- SiGe in Pmma: LDA volume per atom 21 A^3/atom
- TiNbVN3 in P3m1, ε_biax = -0.8% in the (11-20) plane: CHGNet 0.3.0 (machine-learned potential) volume per atom 10 A^3/atom
- InGaSe2 in P-6m2: r2SCAN (remark: doubtful: it includes the strain energy of another functional's geometry) formation energy -0.7 eV per atom
- spinel manganese(IV) oxide, nonmagnetic calculation: WC theoretical band gap Eg 0.0 eV; vs experiment: MnO2 (β, P42/mnm): band gap 0.26 eV
- Mo3Fe3AlGe in Pm, ε_biax = +1.6% in the (010) plane: PBEsol DOS within ~0.2 eV of EF 0.776 states/eV per atom, spin polarization around the Fermi energy -5.96 %, maximum local spin moment 2.226 Bohr magnetons
- ZnSn3O4 in Pmm2, 4.5 GPa: PBE+D3(BJ) volume per atom 15 A^3/atom
- B1 magnesium sulphide, ε_biax = -1% in the (001) plane: LDA volume per atom 17 A^3/atom; vs experiment: unstrained MgS (Fm-3m): volume 17.61 Å³/atom (diffraction)
- Cd2AsPTe6 in Cm, +0.75% strain applied along the [010] axis: rev-vdW-DF2 (remark: doubtful: so small a gap may close between the k-points) theoretical band gap Eg 0.1 eV
- Pb5S4Se in C2/m, ε_biax = +3% in the (001) plane, all other strains zero: SevenNet-l3i5 (machine-learned potential) energy difference ΔE with respect to the unstrained lattice 17.42 meV/atom, average in-plane stress (σxx + σyy)/2 (tensile > 0) 3.110 GPa
- Ba2HfZrO6 in Fm-3m, -1% biaxial strain in the (001) plane: PET-OMat-S (machine-learned potential) volume per atom 15 A^3/atom
- PtNiGeSi in Pmc21, ε_biax = -0.5% in the (001) plane: PBEsol longest Si–X distance (X = first-shell neighbor) 2.475 Å, strain component in the direction normal to (001) 0.483 %
- Mg2HfZrO6 in P4/mmm: SevenNet-0 (machine-learned potential) volume per atom 14 A^3/atom
- SnGeBi4S8, atomically thin sheet: HSE06 CBM depth below vacuum 5.1 eV
- Ni2Cu3 in C2/m, ε_biax = -2.4% in the (001) plane: PET-OMat-S (machine-learned potential) volume per atom 11 A^3/atom
- In4Au3P7 in R3m: PET-MAD-S 1.6 (machine-learned potential) isotropic shear modulus μ (Hill approximation) 19.35 GPa, aggregate Young's modulus Y (VRH) 53.61 GPa, elastic constant C11 116.8 GPa, elastic constant C12 67.83 GPa, elastic constant C13 53.84 GPa, elastic constant C33 118.2 GPa
- HfMoN2 in P-6m2: r2SCAN ρ 9.973 g/cm^3, avg. NN distance rNN 2.092 Å, lattice parameter along the a axis 3.623 Å, unit-cell parameter c 4.430 Å, Mo-site bond length averaged over the 4 nearest neighbours 2.123 Å
- Co2PBi in P-6m2, at the lattice parameters of Co2PSb: PBE theoretical band gap Eg 0.0 eV
- Mn2PtNi5 in Pmmm, -1% strain applied along the [100] axis: PBEsol DOS within ~0.2 eV of EF 1.042 states/eV per atom, spin polarization around the Fermi energy 12.04 %, maximum local spin moment 3.100 Bohr magnetons, energy difference ΔE with respect to the unstrained lattice 0.669 meV/atom, longitudinal stress in uniaxial tension (+) or compression (−) -1.722 GPa
- RuNiSnSi in Pmn21, +1.6% biaxial strain in the (100) plane: r2SCAN theoretical band gap Eg 0.0 eV
- HfZr3O8 in Amm2, ε_biax = +1.5% in the (001) plane: PBE electron effective mass m* 0.82 m₀
- ZnHgSTe in P4/mmm: WC DOS within ~0.2 eV of EF 0.322 states/eV per atom, average vF 8.271 10⁵ m/s
- CuPH4 in Cmmm: rev-vdW-DF2 volume per atom 8 A^3/atom
- Gd2MnCoPb2 in P-4m2: MACE-MPA-0 (machine-learned potential) (remark: without LO-TO splitting) highest optical phonon frequency at Γ 180 cm⁻¹
- double perovskite LiBa2ReO6: r2SCAN formation energy -2.6 eV per atom